Computed values

With r²SCAN, we obtain for Al3CoNi3Pt (Amm2) (+1% (010) biaxial strain) a density of states N(E) averaged over approximately EF ± 0.2 eV of 0.593 states/eV per atom, a total energy per atom referenced to zero strain of 2.693 meV per atom and a mean in-plane stress (negative in compression) of 3.559 GPa. With LDA, we obtain for AuMn2RuSb2 (P-4m2) a density of states N(E) averaged over approximately EF ± 0.2 eV of 0.467 states/eV per atom, a spin polarization around the Fermi energy of 76.10 % and a largest atomic spin magnetic moment of 3.407 μ_B. With HSE06, we obtain for As2Ni2Zr (I4/mmm) a density of states N(E) averaged over approximately EF ± 0.2 eV of 0.345 states/eV per atom. With HSE06, we obtain for TaAsS (Immm) a density of states N(E) averaged over approximately EF ± 0.2 eV of 0.320 states/eV per atom. Calculations on hexagonal diamond Sn (P63/mmc) with r²SCAN yield a density of states N(E) averaged over approximately EF ± 0.2 eV of 0.030 states/eV per atom, a Hill-averaged shear modulus GH of 25.43 GPa, a polycrystalline Young's modulus (Hill) of 63.79 GPa, a C11 of 80.39 GPa, a C12 of 28.27 GPa and a C13 of 19.52 GPa. Measurements on Sn (I41/amd) find a Young's modulus of 50 GPa. Measurements on Sn (body-centred tetragonal, I41/amd) find a shear modulus of 19 GPa. With HSEsol, we obtain for CoGeRu3Si2Zr2 (Amm2) a density of states N(E) averaged over approximately EF ± 0.2 eV of 0.344 states/eV per atom. Calculations on AlB2Fe2 MAB phase (+0.8% (001) biaxial strain) with r²SCAN yield a density of states N(E) averaged over approximately EF ± 0.2 eV of 0.182 states/eV per atom, a spin polarization around the Fermi energy of 29.27 % and a largest atomic spin magnetic moment of 1.569 μ_B. As measured, unstrained AlB2Fe2 (orthorhombic AlB2Fe2 type, Cmmm) has an ordered moment of 1 μB (powder, for Fe, magnetometry). Calculations on CsKPRb (P6_3mc) with PBEsol yield a density of states N(E) averaged over approximately EF ± 0.2 eV of 0.462 states/eV per atom.